{"compound": "orthorhombic Ge₇C", "space_group": "#25", "method": "LDA", "volume [Å³ per atom]": 18.8}
{"compound": "B1 zirconium mononitride", "system": "(110) in-plane biaxial strain of -0.8%", "experiment": "unstrained ZrN (Fm-3m): volume 11.99 Å³/atom (diffraction)", "method": "PBEsol", "volume [Å³ per atom]": 11.7}
{"compound": "orthorhombic Mo₅Cu", "space_group": "#65", "method": "vdW-DF3-opt2", "volume [Å³ per atom]": 15.1}
{"compound": "orthorhombic AlGa₅P₄Sb₂", "space_group": "#25", "system": "(001) in-plane biaxial strain of -0.75%", "method": "r2SCAN", "volume [Å³ per atom]": 22.7}